First-principles data

| Formula | Symmetry | Case | measured | Functional | Remark | Result |
|---|---|---|---|---|---|---|
| triclinic C10H8N2O2S | P-1, triclinic | - | - | HSE06+D3(BJ) | - | calculated band gap 3.42 eV |
| trigonal ordered Sn0.5625Si0.4375 | P3m1, trigonal | - | - | r2SCAN | - | E_f 0.20 eV/atom |
| hcp Kr | P63/mmc | at 1.5 GPa | - | PET-OMat-S+D3(BJ) (machine-learned potential) | - | C44 3.36 GPa; Voigt-Reuss-Hill Poisson ratio ν_VRH 0.425 |
| C3H5N9 | P-1 | at 3 GPa | - | rVV10 | - | electron effective mass 1.79 mₑ |
| trigonal ordered Ta0.5Nb0.5N | P-3m1, trigonal | +0.75% (11-20) biaxial strain | - | PET-OMat-S (machine-learned potential) | - | atomic volume 11.1 A^3/atom |
| IrCu5 | R32 | -2.25% biaxial strain in the (10-10) plane, other dimensions held | - | HSE06 | - | calculated band gap 0.00 eV |
| Ta2Si | I4/mcm | +2.4% uniaxial strain along [110] | - | r2SCAN | - | atomic volume 16.2 A^3/atom |
| monoclinic AuClI2Rb4 | P2/m, monoclinic | - | - | PET-OMat-S (machine-learned potential) | - | atomic volume 46.8 A^3/atom |
| NiPtAu2Ag4 | Pm | - | - | r2SCAN | - | lattice constant a 4.863 Å; cell parameter along the b axis 2.858 Å; c lattice constant 9.490 Å; ρ_calc 13.83 g/cc; ⟨dNN⟩ 2.775 Å; lattice parameter β (conventional cell) 100.7 ° |
| tetragonal CrHf2Pt | P4/mmm, tetragonal | - | - | SevenNet-0 (machine-learned potential) | doubtful: it relaxed to a cell whose proportions differ from the given one's by over 8% | minimum optical phonon frequency ω_min at the Γ point (imaginary modes negative) 70.40 cm^-1 |
| tetragonal AuF4Rb | P4/mmm, tetragonal | at p = 5 GPa | AuF4Rb (I4/mcm) at ambient pressure: volume 18.86 Å³/atom (diffraction) | LDA | - | atomic volume 17.2 A^3/atom |
| hexagonal Cl2FLa | P63/mmc, hexagonal | +1.6% (0001) biaxial strain | - | LDA | - | calculated Eg^dir 4.030 eV |
| orthorhombic AgScSe2 | Ama2, orthorhombic | - | - | HSE06 | - | calculated Eg^dir 1.922 eV |
| Y3TiCo8 | R3m | - | - | r2SCAN | doubtful | calculated band gap 0.00 eV |
| monoclinic ordered VPtS3Te0.5Se0.5 | Cm, monoclinic | in the Nb2Pt2S6TeSe lattice | - | PBEsol | - | DOS within ~0.4 eV of EF 0.384 states/eV per atom; spin polarization P close to the Fermi level 37.55 %; largest on-site spin moment 0.961 Bohr magnetons |
| trigonal C3Ge2S3SiZn3 | P31m, trigonal | P31m atomic arrangement with 67% mixed pairs | - | HSE06@PBE | - | calculated band gap 2.49 eV |